Simulation summary

compound, space group, case, theory, remark, result, observed
NaAu₃ZrTe₄, P-43m, -, DFT-PBEsol, -, atomic volume 30.3 A^3/atom, -
TiCo2Ga, Fm-3m, "+4.5% biaxial strain in the (001) plane, other dimensions held", DFT (r2SCAN), doubtful, total magnetic moment per atom 0.27 Bohr magnetons per atom, unstrained TiCo2Ga (Fm-3m): saturation moment per atom = 0.1875 μB
PbCd₂Te₃, Imm2, -, DFT (r2SCAN), doubtful, reciprocal of the direction-averaged inverse hole effective mass 0.510 m_0, -
CuO, P4₂/mmc, -, hybrid DFT (HSE06), without LO-TO splitting, highest Γ-point phonon frequency 513 cm⁻¹, "CuO (monoclinic tenorite, C2/c): highest zone-centre phonon = 633.5 cm⁻¹ (powder, in situ Raman)"
Pt₃Se₈, R-3, -, DFT (LDA), -, atomic volume 19.1 A^3/atom, -
Zr₂PtS₆, P-3m1, +2% axial strain in the [1-100] direction, DFT (LDA), -, "energy difference ΔE with respect to the unstrained lattice 3.642 meV per atom; uniaxial stress (+ tensile, − compressive) 2.965 GPa", -
ordered CdS₀.₂₅Se₀.₇₅, R3m, biaxially strained by +1% in the (0001) plane, DFT (r2SCAN), -, energy difference ΔE with respect to the unstrained lattice 1.519 meV per atom; average in-plane stress (σ_xx + σ_yy)/2 (tensile > 0) 0.867 GPa, -
ZrTi3Co4Si4, I4mm, -, DFT (LDA), doubtful: it includes the strain energy of another functional's geometry, enthalpy of formation -0.78 eV atom⁻¹, -